Computed values

Calculations on Hg3BClF3 (Cm) with r2SCAN+rVV10 yield a calculated bandgap of 0.00 eV.
Calculations on Mg3NiPt2Sn3 (Imm2) with r²SCAN yield a calculated bandgap of 0.00 eV.
Calculations on ScIn(BO3)2 (R-3) with DD-r2SCANH with spin-orbit coupling yield a calculated bandgap of 7.48 eV.
With HSE, we obtain for cesium hafnium chloride (P-3m1) a calculated bandgap of 5.60 eV. In the lab, Cs2HfCl6 (Fm-3m) shows an optical gap of 5.6 eV (powder, photoluminescence excitation maximum of the intrinsic 375 nm emission).
With GGA-PBE, we obtain for Ti2NbHgC (P4/mmm) a calculated bandgap of 0.00 eV.
With HSE, we obtain for SrTiN2 (P4/nmm) a calculated bandgap of 1.96 eV. Measurements on it find a band gap of 1.63 eV (polycrystal, optical absorption edge).
With HSE, we obtain for ordered Cs0.5Rb0.5BH4 (R-3m) a calculated bandgap of 6.88 eV.
With HSE, we obtain for PdGeS3 (C2/m) a calculated bandgap of 2.68 eV.
Calculations on CsLiHgS2 (I-4m2) with G0W0 with spin-orbit coupling yield a calculated bandgap of 2.70 eV.
Calculations on NaW2O6 (P4/m) with r²SCAN yield a calculated bandgap of 0.00 eV.
Calculations on potassium iodate (I-42m) with r²SCAN yield a calculated bandgap of 3.41 eV. In the lab, KIO3 (P1) shows an optical gap of 4.02 eV (single crystal, 298 K, optical absorption edge).
With HSE, we obtain for Ga2AsSeBr (Cmc21) a calculated bandgap of 2.12 eV.
With G0W0 with spin-orbit coupling, we obtain for CaHgCl4 (Pc) a calculated bandgap of 4.18 eV.
With GW (G₀W₀@r2SCAN), we obtain for potassium strontium carbonate fluoride (P-6m2) a calculated bandgap of 7.57 eV. As measured, it has an optical gap of 6.36 eV (single crystal, UV transmission cut-off wavelength).
Calculations on Na5CuO2Te (P4/mmm) with HSE yield a calculated bandgap of 2.67 eV.
Calculations on Li2AgSb (F-43m) with DD-r2SCANH with spin-orbit coupling yield a calculated bandgap of 0.76 eV.
With HSE, we obtain for tetragonal cesium tin iodide a calculated bandgap of 0.72 eV.
Calculations on LiSnP (P63mc) with HSE yield a calculated bandgap of 0.63 eV.
Calculations on SnBrF (Pnma) with HSE yield a calculated bandgap of 3.69 eV.
With vdW-DF3-opt2, we obtain for AgIBr (P-1) a calculated bandgap of 0.00 eV.
Calculations on Ba2OI2 (Ibam) with HSE yield a calculated bandgap of 4.02 eV.
With HSE, we obtain for YHSe (P-6m2) a calculated bandgap of 2.30 eV.
Calculations on HgIBr (I212121) with HSE yield a calculated bandgap of 2.49 eV. When HgIBr (alloy, Cmc21) is measured, the band gap is 2.7 eV (approximate absorption edge from UV-vis diffuse reflectance).
Calculations on K2LiNbO4 (Amm2) with HSE yield a calculated bandgap of 3.77 eV.
With r²SCAN, we obtain for D0a NbPt3 a calculated bandgap of 0.00 eV.
Calculations on KBiCo2O6 (P312) with r2SCAN+rVV10 yield a calculated bandgap of 1.67 eV.
Calculations on BaIn2O4 (Fd-3m) with HSE yield a calculated bandgap of 3.12 eV. Experimentally, BaIn2O4 (monoclinic, P21/c) has a band gap of 2.8 eV (powder, diffuse reflectance).
With r²SCAN, we obtain for PdAu2 (Cmcm) a calculated bandgap of 0.00 eV.
With HSE, we obtain for SmCuZnAs2 (P3m1) (remark: 4f levels left out) a calculated bandgap of 0.28 eV.
Calculations on Mn2FeNi (P4/mmm) with r²SCAN yield a calculated bandgap of 0.00 eV.
Calculations on AgBiTi2O6 (R3) with HSE yield a calculated bandgap of 3.65 eV.
Calculations on indium monoselenide (Pnnm) with r2SCAN+rVV10 yield a calculated bandgap of 0.89 eV. When InSe (layered) is measured, the band gap is 1.29 eV (indirect).